Computed values

nickel monoboride (space group P6₃/mmc) | DFT (PBEsol) | phonon-limited resistivity at 300 K: 16.1 μΩ cm; vs observed: NiB (Cmcm): resistivity 50 μΩ cm (298 K)
YGa (space group Cmcm) | HSE12s | calculated band gap: 0.00 eV
AgNi₇ (space group P4/mmm), cell parameters taken from AgCu₇ | DFT (PBEsol) | magnetic moment: 0.53 μB per atom
AlBAs₂ (space group P-4m2) | DFT (PBEsol) (remark: without LO-TO splitting) | highest zone-center phonon: 621 cm⁻¹
B-vanadium(V) oxide, +4.5% shear, axes [001] and [010] | r2SCAN meta-GGA | static dielectric constant: 63.0; vs observed: unstrained V2O5 (Pmmn): static permittivity 13.8
Ba₂Rh (space group P6₃mc) | DFT (PBEsol) | elastic constant C33: 12.83 GPa | elastic constant C44: 3.94 GPa | Drude plasma energy (mean over directions): 2.771 eV | Drude plasma energy (in the basal plane): 2.611 eV | Drude plasma energy (along c): 3.064 eV | resistivity times mean free path, ρλ (mean over directions): 27.01 10⁻¹⁶ Ω m²
Cs₂Hg₃Ti₂S₈ (space group P-1) | DFT (PBEsol) | bulk modulus: 17 GPa
La2Zn2PSbO2 (space group P4mm), +1.5% uniaxial strain along [100] | r2SCAN meta-GGA | energy relative to the unstrained cell: 1.928 meV/atom | uniaxial stress, positive in tension: 2.060 GPa
YHfIr₂Al (space group I-4m2), cell parameters taken from YTiIr₂Al | HSE06 hybrid DFT | calculated band gap: 0.00 eV
BeTe (space group F-43m), -2.25% uniaxial strain along [110] | r2SCAN meta-GGA (remark: without LO-TO splitting) | highest zone-center phonon: 472 cm⁻¹; vs observed: BeTe (F-43m): highest zone-centre phonon 461 cm⁻¹ (film, Raman scattering)
Mg₂Sc₆O (space group Fm-3m) | HSEsol | Poisson's ratio (Hill average): 0.211 | longitudinal speed of sound in a polycrystal: 6.627 km/s | transverse speed of sound in a polycrystal: 4.011 km/s | elastic Debye temperature: 482.9 K
BaCaAg2P2 (space group P-3m1) | HISS | electron effective mass: 0.57 electron masses